First-principles data

Task: estimate the PBE result for TbFeB4 (Pbam).
Answer: volume 9.5 Å^3/atom

Task: estimate the RPBE result for B1 lithium chloride (under an applied pressure of 1.5 GPa) (remark: doubtful).
Answer: hole effective mass m_h* harmonically averaged over directions 1.153 m₀

Q: What does PBE give for YSc4InN6 (C2, no. 5)?
A: The a-axis lattice constant is 5.652 angstrom, the b is 9.782 angstrom, the length of lattice vector c is 5.663 angstrom, the theoretical density is 5.260 g cm⁻³, the average distance from each atom to its closest neighbor is 2.262 angstrom and the β angle of the conventional unit cell is 109.5 deg.

Q: What does PBEsol give for Yb3SnO (Pm-3m, no. 221)?
A: The electronic DOS in a window of about ±0.2 eV centered on the Fermi energy is 0.046 states/eV per atom, the shear modulus (VRH average) is 60.59 GPa, the E_VRH is 141.7 GPa, the elastic tensor component C11 is 152.2 GPa, the elastic tensor component C12 is 31.20 GPa and the elastic tensor component C44 is 60.63 GPa.

Task: estimate the rev-vdW-DF2 result for ordered Sn0.25Ge0.75Se (Pm, no. 6) (+0.75% (001) biaxial strain).
Answer: a-axis lattice constant 4.454 angstrom, b 3.989 angstrom, length of lattice vector c 11.12 angstrom, theoretical density 5.482 g cm⁻³, average distance from each atom to its closest neighbor 2.617 angstrom and minimum first-shell coordination distance d_min of Sn 2.795 angstrom

Q: What does PBE give for wolframite-type iron tungstate (spin polarisation off)?
A: The volume is 10.2 Å^3/atom.
As measured, FeWO4 (P2/c) has a volume of 11.66 Å³/atom (diffraction).

Q: What does rev-vdW-DF2 give for hafnium ditelluride (HfTe2) (P-3m1, no. 164) (-2% (0001) biaxial strain) (remark: without LO-TO splitting)?
A: The highest Γ-point phonon frequency is 183 1/cm.

Task: estimate the AM05 result for InAl2P3 (P3m1, no. 156) ([1-100] axis strained uniaxially by +2%).
Answer: elastic strain energy 3.002 meV per atom and axial stress under uniaxial loading (tensile positive) 2.181 GPa

Task: estimate the SevenNet-0+D3(BJ) (machine-learned potential) result for Sc5InN6 (C2/m, no. 12).
Answer: volume 11.3 Å^3/atom

Q: What does LDA give for Cs3ZnBr5 (I4/mcm, no. 140)?
A: The electron band mass is 0.34 m₀.

Task: estimate the MACE-MPA-0 (machine-learned potential) result for Ba2Hf2O5S (Pmmm, no. 47).
Answer: volume 16.7 Å^3/atom

Task: estimate the PBE result for rhombohedral bismuth ferrite (+1.5% (0001) biaxial strain) (remark: doubtful).
Answer: electron band mass 8.77 m₀

Q: What does PBEsol give for ordered In0.5Al0.25Ga0.25As (P3m1, no. 156)?
A: The volume is 25.5 Å^3/atom.

Q: What does GFN1-xTB (tight binding) give for LiAg7 (Fm-3m, no. 225) (lattice fixed to that of LiPt7)?
A: The K_0 is 224 GPa.

Q: What does r2SCAN give for CaZnNI (R3m, no. 160)?
A: The electron band mass is 0.18 m₀.

Q: What does rSCAN give for hexagonal diamond silicon (P6_3/mmc, no. 194) (+4.5% (0001) biaxial strain)?
A: The calculated direct band gap is 0.530 eV.
In the lab, unstrained Si (crystalline silicon, Fd-3m) shows a smallest direct gap of 3.35 eV (E0' transition).

Task: estimate the PBEsol result for Fe5Ni2Pt (Pm, no. 6) (under an applied pressure of 6 GPa).
Answer: total magnetic moment per atom 1.76 Bohr magnetons per atom

Task: estimate the LDA result for TaRu3 (Pm-3m, no. 221) ([110] axis strained uniaxially by +0.5%).
Answer: volume 14.0 Å^3/atom

Task: estimate the PBEsol result for germanium monosulfide (GeS) (R3m, no. 160).
Answer: volume 19.3 Å^3/atom
Experiment gives GeS (Pnma) a volume of 20.48 Å³/atom (diffraction).

Q: What does HSE03 give for Zn3As2 (Pn-3m)?
A: The calculated band gap is 0.00 eV.
As measured, Zn3As2 (α) has a band gap of 0.93 eV (298 K).

Task: estimate the PBE+D3(BJ) result for GeCrTe3 (R-3, no. 148) (+1% (0001) biaxial strain).
Answer: maximum local spin moment 2.806 μ_B, elastic strain energy 1.453 meV per atom and direction-averaged in-plane stress σ_ip (positive for tension) 0.964 GPa
Experimentally, unstrained GeCrTe3 (layered van der Waals crystal, ferromagnetic, R-3) has an ordered moment of 3 μB (single crystal, for Cr, 10 K, magnetization).

Task: estimate the LDA result for magnesium titanate (MgTiO3) (P4mm, no. 99).
Answer: lowest q = 0 optical phonon frequency ν_opt (minus sign if imaginary) 75.50 1/cm, ε_∞ (isotropic average) 4.379, directionally averaged long-wavelength refractive index 2.092 and optical anisotropy Δn (n_e − n_o) -0.058
Experimentally, MgTiO3 (geikielite (hexagonal), R-3) has a refractive index of 2.19 (mean index).

Task: estimate the PBEsol result for NiAg2 (I4/mmm, no. 139).
Answer: volume 14.5 Å^3/atom

Q: What does PBE give for CuMnP (P4/nmm)?
A: The electronic DOS in a window of about ±0.2 eV centered on the Fermi energy is 0.295 states/eV per atom and the maximum local spin moment is 2.851 μ_B.

Q: What does MACE-MPA-0 (machine-learned potential) give for Ga3SbS4 (I4/mmm, no. 139) (-1.5% (001) biaxial strain)?
A: The volume is 20.6 Å^3/atom.

Q: What does rVV10 give for WReSe4 (P-6m2, no. 187) (under an applied pressure of 1 GPa) (remark: doubtful: a missing or small moment may come from starting with too little spin, or none)?
A: The electronic DOS in a window of about ±0.2 eV centered on the Fermi energy is 0.658 states/eV per atom.

Task: estimate the HSEsol result for a 2D form of MnTiCl6.
Answer: E_vac − E_VBM 7.67 eV

Q: What does LDA give for ordered Li0.5Na0.5O (P4/mmm, no. 123)?
A: The electronic DOS in a window of about ±0.2 eV centered on the Fermi energy is 1.977 states/eV per atom and the mean carrier speed at the Fermi energy is 1.217 10⁵ m/s.

Task: estimate the PBEsol result for InGa2AlO6 (Cm) (+0.75% biaxial strain in the (010) plane).
Answer: a-axis lattice constant 12.35 angstrom, b 3.079 angstrom, length of lattice vector c 6.081 angstrom, theoretical density 5.583 g cm⁻³, average distance from each atom to its closest neighbor 1.886 angstrom and minimum first-shell coordination distance d_min of O 1.824 angstrom

Q: What does PBE give for lithium arsenide (Li3As) (Fm-3m, no. 225)?
A: The lowest q = 0 optical phonon frequency ν_opt (minus sign if imaginary) is 180.2 1/cm.

Task: estimate the r2SCAN result for ZrNbF6 (Fm-3m, no. 225).
Answer: theoretical density 3.447 g cm⁻³, average distance from each atom to its closest neighbor 2.069 angstrom, a-axis lattice constant 8.313 angstrom and average of the 6 shortest interatomic distances from the Nb site 2.090 angstrom

Q: What does PBE+D3(BJ) give for TiSTe (P-3m1, no. 164)?
A: The formation energy is -0.95 eV atom⁻¹.